rVV10 gives a two-dimensional crystal of Hf3Zr2S9Se (Cm) (thickness 1 layer) an energy of formation of -1.57 eV per atom.
vdW-DF-C09 predicts that a thin film exposing the (0001) face of Co (≈14-Å-thick layer) has a density of states within about 0.2 eV of the Fermi level of 0.912 states/eV per atom, a spin polarisation near the Fermi level of -64.28 % and a largest spin moment on one atom of 1.667 μB.
GGA-PBE predicts that ZrTiSi2 (P21/m) (remark: doubtful: it includes the strain energy of another functional's geometry) has an energy of formation of -0.83 eV per atom.
PBE+D3(BJ) gives a two-dimensional crystal of Y2Bi2Se3Te3 (Cm) (2-layer stack) a mean distance to the nearest neighbour of 2.928 Å, a height between the outermost atoms of 17.18 Å and a mean spacing of the layers of 10.01 Å.
r2SCAN+D3(BJ)-ATM predicts that cubic Rb2HfI6 has a theoretical band gap of 2.50 eV.
rVV10 gives Pt4Te5S3 (P3m1) an energy of formation of -0.35 eV per atom.
PBEsol+D3(BJ) gives Ca4TeSe3 (Pm-3m) an energy of formation of -2.07 eV per atom.
PBEsol+D3 predicts that the (110) face of 3C-AlN (4.7 Å thick film) has an ionization potential of 5.23 eV. When AlN (P63mc) is measured, the ionisation energy is 9.5 eV (air-exposed epitaxial film, unchanged after sputter and anneal, synchrotron ARUPS).
GGA-PBE predicts that the (010) face of HfVO4 (Pc) (4.9 Å thick film) has a largest spin moment on one atom of 0.915 μB.
r²SCAN gives the (100) surface of ScAu2 (I4/mmm) (8.8 Å film) a theoretical band gap of 0.00 eV.
GGA-PBEsol predicts that the (010) face of In2GaAs3 (Cc) (19.0 Å thick film) has a theoretical smallest direct gap of 0.453 eV.
LDA gives the (11-20) face of AgCu (P3m1) (8.2 Å thick film) (remark: doubtful: it includes the strain energy of another functional's geometry) a surface energy of 1.38 J/m².
GGA-PBEsol gives Sr2ZnN2 (I4/mmm) a lattice constant a of 3.827 Å, a lattice constant c of 12.71 Å, a density of 4.793 g/cm³, a mean distance to the nearest neighbour of 2.101 Å and a mean distance from Sr to its 5 nearest neighbours of 2.674 Å. Measurements on it find a = 3.857, c = 12.935 Å (diffraction).
r²SCAN gives the (110) face of SrZn2Ag (P4/mmm) (4.9 Å thick film) a surface energy of 0.44 J/m².
r²SCAN predicts that Cl_Te (site 2 of 2) in In4Te3 (R-3m) (with 8.33% chlorine) has a density of states within about 0.4 eV of the Fermi level of 0.392 states/eV per atom.
GGA-PBEsol gives Mg3Zn3TeSe5 (P31m) a mean electronic relative permittivity of 6.205 and a long-wavelength refractive index (mean over directions) of 2.491.
GGA-PBE predicts that the (100) face of ZnO (P42/mnm) (5.5 Å thick film) has an electron affinity of 3.95 eV. When ZnO (wurtzite, P63mc) is measured, the electron affinity is 4.35 eV.
PBE0@PBE gives BaClBr (P4/nmm) a theoretical band gap of 6.35 eV.
GGA-PBEsol predicts that IrBi2 (P21/c) has a theoretical band gap of 0.00 eV. Measurements on IrBi2 (P21/c) find a band gap of 0 eV (monoclinic, a metal, no gap).
HSE06@PBE predicts that NaBiS2 (Fdd2) has a theoretical smallest direct gap of 1.305 eV. In experiments on NaBiS2 (alloy, Fm-3m), the band gap is 1.4 eV (nanostructure, optical absorption).
WC gives KHgAs (P63/mmc) a theoretical gap between filled and empty levels of 0.000 eV.
GGA-PBEsol predicts that the (010) surface of LiGaO2 (Pna21) (9.6 Å film) has an ionization potential of 6.54 eV.
GGA-PBEsol predicts that the (110) face of B1 ZrN (11.2 Å thick film) has a surface energy of 2.89 J/m².
HSE06@PBE gives the (010) face of HfZrO4 (Pc) (15.1 Å thick film) an electron affinity of 2.94 eV.
HSE06@PBE predicts that the (10-11) surface of Y2TeO6 (R-3) (4.9 Å film) has an ionization potential of 7.12 eV.
LDA gives the (010) face of Ga3Al2AsSb4 (Cm) (8.6 Å thick film) an electron affinity of 4.18 eV.
PW91 gives the (100) surface of CoNiSi2 (Pmn21) (9.5 Å film) a work function of 4.72 eV.
GGA-PBEsol gives a neutral S vacancy (next to 4 Zn) in CdHgZn2S4 (P3m1) (32-atom cell, from the pure elements) a defect formation energy of 3.63 eV.
BKS (force field) gives the (100) face of rutile-type SiO2 (14.7 Å thick film) a surface energy of 3.05 J/m². As measured, SiO2 (amorphous) has a mean surface energy of 0.26 J/m² (296 K, total surface energy, anhydrous, heat of solution).
GGA-PBEsol gives F substituting for O (site 1 of 3) in GeSi3O8 (Cmmm) (1 in 16) a lattice constant a of 5.974 Å, a lattice constant b of 6.187 Å, a lattice constant c of 5.589 Å, a mean distance from the doped site to its 3 nearest neighbours of 2.002 Å and a change in volume per atom of 3.406 %.
GGA-PBEsol gives the (001) face of Mg2AgSn2 (I41/amd) (5.2 Å thick film) a density of states within about 0.2 eV of the Fermi level of 0.584 states/eV per atom.
LDA gives the (0001) face of beta-Si3N4 (5.8 Å thick film) an ionization potential of 6.49 eV.